| Formula | Space group | measured | Theory | Result |
|---|---|---|---|---|
| rock-salt InN | Fm-3m | InN (P63mc): volume = 15.39 Å³/atom (diffraction) | DFT-PBE | mean atomic volume 13 Å³/atom |
| ordered Mg0.75Cd0.25O | Cm | - | HSE06@PBE | calculated lowest direct bandgap 2.991 eV |